| Compound | Space group | System | Theory | Result | expt. |
|---|---|---|---|---|---|
| TiTaV2Ge2 | P4mm | - | hybrid DFT (HSE06) | density of states within about 0.2 eV of the Fermi energy 0.278 states/eV per atom; Voigt–Reuss–Hill shear modulus 72.63 GPa; VRH Young's modulus 193.4 GPa; stiffness matrix element C11 246.2 GPa; stiffness matrix element C12 215.9 GPa; stiffness matrix element C13 102.2 GPa | - |
| AlB2-type CaSi2 | - | - | DFT (PBEsol) | density of states within about 0.2 eV of the Fermi energy 0.523 states/eV per atom; ⟨vF⟩ 6.677 10⁵ m/s | - |
| Hf2Pd3Ag | No. 99 | +0.5% uniaxial strain parallel to [001] | hybrid DFT (HSE06) | density of states within about 0.2 eV of the Fermi energy 0.275 states/eV per atom; strain energy 0.281 meV/atom; uniaxial stress σ (positive in tension) 0.939 GPa | - |
| Hf3Ga | No. 223 | - | DFT (PBEsol) | density of states within about 0.2 eV of the Fermi energy 0.866 states/eV per atom; Voigt–Reuss–Hill shear modulus 67.27 GPa; VRH Young's modulus 170.1 GPa; stiffness matrix element C11 242.8 GPa; stiffness matrix element C12 59.24 GPa; stiffness matrix element C44 54.54 GPa | - |
| Zn2N | No. 58 | constrained to the Co2N lattice | hybrid DFT (HSE06) | density of states within about 0.2 eV of the Fermi energy 0.257 states/eV per atom | - |
| Hf2Te | No. 139 | - | TM | density of states within about 0.2 eV of the Fermi energy 0.694 states/eV per atom; ⟨vF⟩ 4.919 10⁵ m/s | - |
| TiWSi | P4/nmm | - | DFT (r2SCAN) | density of states within about 0.2 eV of the Fermi energy 0.644 states/eV per atom | - |
| HfZrAg | P4/nmm | - | WC | density of states within about 0.2 eV of the Fermi energy 0.963 states/eV per atom | - |
| CrGa | No. 63 | - | DFT (LDA) | density of states within about 0.2 eV of the Fermi energy 1.154 states/eV per atom; ⟨vF⟩ 2.093 10⁵ m/s; electron spin polarization in an energy window around EF 25.26 %; maximum local spin moment 0.557 μ_B | - |
| SrCuZn2In | No. 44 | constrained to the SrAgZn2In lattice | HSEsol | density of states within about 0.2 eV of the Fermi energy 0.475 states/eV per atom | - |
| ZrPt2Cu | No. 139 | - | r2SCAN+SOC | density of states within about 0.2 eV of the Fermi energy 0.387 states/eV per atom; ⟨vF⟩ 5.512 10⁵ m/s | - |
| WMoPt2 | No. 65 | - | DFT (PBEsol) | density of states within about 0.2 eV of the Fermi energy 0.794 states/eV per atom; ⟨vF⟩ 3.885 10⁵ m/s; Voigt–Reuss–Hill shear modulus 161.8 GPa; VRH Young's modulus 414.4 GPa; direction-averaged ωp 5.914 eV; product of resistivity and electron mean free path, averaged over directions 7.912 10⁻¹⁶ Ω m² | - |
| cubic CaFeO3 | No. 221 | constrained to the SrFeO3 lattice | MS-B86bl | density of states within about 0.2 eV of the Fermi energy 0.207 states/eV per atom; electron spin polarization in an energy window around EF -16.94 %; maximum local spin moment 3.129 μ_B | CaFeO3 (Pnma): ordered moment 3.5 μB (for Fe, the larger of two Fe moments, in a spiral model, at 15 K, by neutron diffraction, on a powder) |
| CaNiSi2 | No. 160 | - | hybrid DFT (HSE06) | density of states within about 0.2 eV of the Fermi energy 0.223 states/eV per atom; ⟨vF⟩ 6.731 10⁵ m/s | - |
| SrCuIn2Ge | No. 107 | - | DFT (LDA) | density of states within about 0.2 eV of the Fermi energy 0.256 states/eV per atom | - |
| HfZr2Pd | No. 123 | - | BEEF-vdW | density of states within about 0.2 eV of the Fermi energy 0.929 states/eV per atom; ⟨vF⟩ 3.140 10⁵ m/s | - |